Simulation summary

[PET-OMAD-S (machine-learned potential)] monoclinic Nb₄Ta₂CN₅ in #12: bulk elastic modulus = 303 GPa
[PET-OMAD-S (machine-learned potential)] monoclinic TiHf₅C₂N₄ in #12: bulk elastic modulus = 250 GPa
[DFT-r2SCAN] wurtzite AlAs in P63mc: bulk elastic modulus = 76 GPa [measured: AlAs (F-43m): bulk modulus = 74 GPa (X-ray diffraction in a diamond anvil cell)]
[DFT-PBEsol] trigonal Al₂B₆N₅P₃ in #156: bulk elastic modulus = 210 GPa
[EAM (force field)] tetragonal AlCu₈ in #139: bulk elastic modulus = 144 GPa
[PET-OMAD-S (machine-learned potential)] Nowotny–Juza MgLiAs: bulk elastic modulus = 51 GPa
[PET-OMat-S (machine-learned potential)] monoclinic GaAl₂In₃N₅As in #8: bulk elastic modulus = 113 GPa
[DFT-PBEsol] tetragonal SnAlS₂ in #140: bulk elastic modulus = 43 GPa
[PET-OMat-S (machine-learned potential)] orthorhombic Au₅AgLa₂Ca in #38: bulk elastic modulus = 60 GPa
[rVV10] monoclinic SnGaTe in #12: bulk elastic modulus = 28 GPa
[PET-MAD-S 1.6+D3(BJ) (machine-learned potential)] chalcopyrite silver indium ditelluride: bulk elastic modulus = 43 GPa [measured: bulk modulus = 34.01 GPa (powder)]
[DFT-PBEsol] orthorhombic PtV₅C₂ in #71: bulk elastic modulus = 262 GPa